Within r2SCAN, La₁₆Ti₁₅ReGe₁₆ in I4̄2m (remark: the magnetic order is undecided) is found to have a largest atomic magnetic moment of 1.11 μ_B, a μ_0M of 0.00 T, a spin polarization ratio at the Fermi energy (absolute value) of 0.00 % and a FM stabilisation energy against the most favourable competing order of -53 meV per magnetic atom. Within PBEsol, NaCaTiNbO₆ in R3 is found to have a bulk modulus of 139 GPa. Ba2AsF in Pbca was studied in HSE06+D3, where its net magnetic moment μ equals 0.00 μ_B/atom. Within r²SCAN+rVV10, CaPbZnWO₆ in Pc is found to have a ΔE_f of -2.29 eV/atom. BiNi2TaRe2O14 in P3 was studied in r²SCAN+U+rVV10, where its elastic shear modulus equals 31 GPa and its Young's modulus of elasticity equals 79 GPa. Within r2SCAN, Mo2GeC in P63/mmc is found to have a density of 8.74 g/cm³, a formation energy ΔE_cp relative to the most competing phases of 274 meV/atom, a cohesive energy (E_coh) of 5.57 eV/atom and a total DOS at the Fermi energy of 0.86 per eV per atom. Within r²SCAN+rVV10, AlSi6C6NH in P-3m1 is found to have a volume per atom of 10.3 Å³ per atom. Mg6Pt5Zn2 in Fd-3m (no spin) was studied in r2SCAN, where its volume per atom equals 16.5 Å³ per atom. Within r2SCAN, Mn2As2O7 in C2/c is found to have a volume per atom of 12.6 Å³ per atom. In the lab, Mn2As2O7 (C2/m) shows a volume of 12.57 Å³/atom (295 K, diffraction). Within r2SCAN, the (110) surface of PdCu6Au5 in P4/mmm is found to have a surface energy of 1.31 J/m2. The (010) surface plane of Sc₃As₂S in Immm was studied in r²SCAN+rVV10, where its electron work function equals 3.41 eV. CaCd(AsO4)(OH) in C2/c was studied in r2SCAN, where its net magnetic moment μ equals 0.00 μ_B/atom. Within PBEsol, the (130) surface plane of YbSc₄O₆ in Cmcm is found to have a surface energy of 1.11 J/m2. Within r2SCAN, CsRu₂As₂ in I4/mmm (face: (0 0 1)) is found to have a relative area of the {001} form in the equilibrium morphology of 55 %. Within r2SCAN, KVO2(OH)2 in Fdd2 is found to have a density of 2.41 g/cm³, a formation energy ΔE_cp relative to the most competing phases of 18 meV/atom and a cohesive energy (E_coh) of 4.66 eV/atom. ZrC₈ in P6/mmm was studied in r2SCAN, where its density equals 3.57 g/cm³, its formation energy ΔE_cp relative to the most competing phases equals 389 meV/atom, its cohesive energy (E_coh) equals 7.23 eV/atom and its total DOS at the Fermi energy equals 0.21 per eV per atom.